Simulation summary

At the LDA level, BaCd2P2 [P-3m1] shows a volume of 24.0 Å³/atom.
According to SevenNet-l3i5 (machine-learned potential), SnSi11 [R3] (+4.5% biaxial strain in the (0001) plane) has a volume of 22.9 Å³/atom.
At the PBE level, La₂YSc₃O₉ [P3̄m1] shows a volume of 13.6 Å³/atom.
At the PET-OMAD-S (machine-learned potential) level, C [Fd3̄m] (at 4 GPa) shows a volume of 5.6 Å³/atom. In experiments on C (Fd-3m) at ambient pressure, the volume is 5.67 Å³/atom (323 K, diffraction).
At the PBE level, TaRuCo₂ [P4/mmm] shows a volume of 13.0 Å³/atom.
At the PET-OMAD-S (machine-learned potential) level, GeBiSbTe₄ [P2] shows a volume of 31.7 Å³/atom.
At the PET-OMAD-S (machine-learned potential) level, Y₂InGaO₆ [P6̄m2] (at 1.5 GPa) shows a volume of 13.1 Å³/atom.
At the PBE level, YCd₄AsO₄ [P4/mmm] shows a volume of 17.4 Å³/atom.